Computed values

1T-zirconium ditelluride (P-3m1, trigonal) by r2SCAN+rVV10 -> V/N 31.1 Å3/atom
monoclinic Y4In2O (P21/m, monoclinic) by DFT-r2SCAN -> V/N 26.4 Å3/atom
cubic indium (In) (Fm-3m, cubic) by r2SCAN+rVV10 -> V/N 25.6 Å3/atom; vs measured: In (I4/mmm): volume = 25.49 Å³/atom (diffraction)
tetragonal AgHg2BSe4 (I-4, tetragonal) by r2SCANh -> V/N 24.0 Å3/atom